DFT results

- zinc-blende NiN, constrained to the MnN lattice: PBEsol computed E_g 0.0 eV
- orthorhombic Mg3TaN3 in Cmcm, +1% biaxial strain parallel to (100): HSE12 computed E_g 0.2 eV
- Mg3AgZn2 in P4/mmm: HSE06 computed E_g 0.0 eV
- rhombohedral Pd3CuAu2In6 in R-3: HSE06 computed E_g 0.0 eV
- trigonal TaNbCSn in P-3m1, constrained to the VNbCSn lattice: PBEsol computed E_g 0.0 eV
- monoclinic LaGaOSeS in P2_1/m: HSE06 computed E_g 2.8 eV
- rhombohedral Ge4SSeTe2 in R3m, at p = 4.5 GPa: HISS computed E_g 0.4 eV
- delafossite AgAlO2 in R-3m: DD-RSH-CAM computed E_g 3.4 eV; vs experimental value: band gap = 3.2 eV (3-layer polytype, powder, diffuse reflectance)
- orthorhombic Fe3Se in Cmcm: WC computed E_g 0.0 eV
- CoRuPd2Si2 in P-4m2: HSE06 computed E_g 0.0 eV
- BaCrF6 in R-3m, +1% biaxial strain in the (0001) plane, other dimensions held: LDA computed E_g 0.0 eV
- rhombohedral MgCN2 in R-3m: LDA computed E_g 3.7 eV
- tetragonal ZrSc3In2Al2 in I4mm: HSE06 computed E_g 0.0 eV
- cubic ZrPtGe in F-43m, at p = 1.5 GPa: HSE06 computed E_g 1.6 eV
- cubic RbCs2Bi in Fm-3m: r2SCAN+D3(BJ) computed E_g 0.5 eV
- monoclinic In4AlGaN6 in Pm, [100] axis strained by +2%, remaining dimensions unchanged: HSE06 computed E_g 1.1 eV